Computed values

r2SCAN predicts that potassium lanthanum arsenide (KLaAs) in No. 44 has a lattice constant a of 4.536 Å, a b-axis length of 5.014 Å, a c of 16.64 Å, a ρ_calc of 4.440 g/cm³, an average nearest-neighbour interatomic distance of 3.123 Å and a minimum distance from As to its nearest neighbors of 2.986 Å.
HSE06 gives lead selenide (Pb2Se3) in No. 15 (on the lattice of Pb2Te3) a calculated VBM–CBM gap of 1.2 eV.
vdW-DF3-opt1 gives barium yttrium copper telluride (BaYCuTe3) in No. 63 a mean atomic volume of 30 Å3/atom. When it is measured, the volume is 30.44 Å³/atom (diffraction).
PBEsol predicts that the Mn-Co-Al compound Mn2CoAl in No. 216 (-1.5% biaxial strain in the (110) plane) (remark: doubtful) has a mean atomic volume of 11 Å3/atom.